At the GGA-PBEsol level, Rh2Co3PtAl2 (space group Pmmm) shows a formation enthalpy of -0.36 eV/atom. According to GGA-PBEsol, Hf2OsSi2 (space group C2/m) has a mean Os-site bond distance (CN = 4) of 2.382 angstrom. According to Stillinger-Weber (force field), Cd2SeTe (space group P-4m2) (+2% uniaxial strain along [100]) (remark: without LO-TO splitting) has a highest optical phonon frequency at Γ of 240 cm^-1. At the MACE-MPA-0 (machine-learned potential) level, Ti2Co3Ga (space group R-3m) shows a Voigt–Reuss–Hill shear modulus of 65.65 GPa, an E_Hill of 175.6 GPa, an elastic stiffness c11 of 298.3 GPa, an elastic stiffness c12 of 129.0 GPa, an elastic stiffness c13 of 126.7 GPa and an elastic stiffness c33 of 264.0 GPa. At the GGA-PBEsol level, a sheet of PbFCl shows a theoretical energy gap of 3.33 eV. According to r2SCAN meta-GGA, NaCl (space group R3m) (-3% biaxial strain in the (11-20) plane) has a strain along the (11-20) plane normal of 4.500 %. At the vdW-DF2 level, InGaS3 (space group R3m) shows an electron effective mass of 0.25 m₀. According to r2SCAN meta-GGA, LiICl2 (space group P63/mmc) (at 0.5 GPa) has a harmonic mean of the directional hole effective masses of 0.881 m₀ and a 50th-percentile optical transition energy of 6.461 eV. According to PET-OMat-S (machine-learned potential), Mn4Fe2GaSn (space group Pmmm) has a B_0 of 81 GPa. According to TPSS, Sc3CoPt2 (space group P4/mmm) has a theoretical energy gap of 0.00 eV. According to HSE12s, Ti5Ru3 (space group P4/mmm) (+2.4% biaxial strain in the (100) plane, other dimensions held) has a theoretical energy gap of 0.00 eV. At the GGA-PBEsol level, ordered AuBSTe0.5Se0.5 (space group C2) shows a Θ_D (elastic) of 274.5 K. At the GGA-PBEsol level, Li4SnS4 (space group I-42m) shows a Voigt–Reuss–Hill shear modulus of 11.06 GPa, an E_Hill of 28.43 GPa, an elastic stiffness c11 of 54.16 GPa, an elastic stiffness c12 of 17.42 GPa and an elastic stiffness c13 of 17.37 GPa. According to vdW-DF3-opt1, Sc4Rh3Cu (space group P4/mmm) has a theoretical energy gap of 0.00 eV. According to HSE06 hybrid DFT, A15 Nb3Al (space group Pm-3n) (-1.5% uniaxial strain along [001], other dimensions held) has a theoretical energy gap of 0.00 eV. Experimentally, unstrained Nb3Al (Pm-3n) has a band gap of 0 eV (a metal, no gap). According to r2SCAN+D3(BJ), Zr2WReS8 (space group Pmm2) has an average volume per atom of 19.8 Å3/atom.